formula	space group	system	method	result	experimental value
rhombohedral lanthanum tungsten nitride	-	-	HSE06	computed least direct gap 2.22 eV	smallest direct gap = 2.2 eV (powder)
ZnTaReON3	P-4m2	-	r²SCAN	magnetic moment 0.0 μB per atom	-
n = 3 Ruddlesden-Popper Ca4Ti3O10	-	-	HSE06	formation energy -3.2 eV per atom	formation enthalpy = -5671.8 kJ/mol (orthorhombic, 298 K)
K2Ca(HF2)4	P4/nnc, #126	-	r²SCAN	bulk modulus 37 GPa	-
Ca5O(PO4)3	P63/m, #176	-	r²SCAN	volume 13 Å³ per atom	-
ZnGa2TeSe3	P1, #1	-	r2SCAN+rVV10	bulk modulus 44 GPa	-
rock-salt chromium mononitride	Fm-3m, #225	-	r²SCAN	shear modulus 194 GPa; Young's modulus 468 GPa	Young's modulus = 400 GPa (B1-NaCl)
CdPd7BrF15	R3, #146	-	r2SCAN0	magnetic moment 0.1 μB per atom	-
KIr3B2	P-3c1	-	r2SCAN+rVV10	density 8.07 g/cm³; cohesive energy 5.85 eV/atom; states at Fermi level 0.474 per eV per atom	-
Ba7Bi3O2	I4/mmm	-	r2SCAN+rVV10	formation energy -1.7 eV per atom	-
Sr3Pd	P21/c	-	r2SCAN+rVV10	volume 39 Å³ per atom	-
Hf2Sn	P63/mmc	-	r²SCAN	computed band gap 0.0 eV	-
Sn2Ir3O10	Cmmm, #65	-	r²SCAN	bulk modulus 253 GPa	-
hexagonal dilithium peroxide	-	(10-11) slab	r²SCAN	surface energy 0.9 J/m²	-
K2InCr2VS8	C2/m	-	r²SCAN	volume 24 Å³ per atom	-
PtV2O6	C2/c	-	r2SCAN+U	computed least direct gap 1.53 eV	-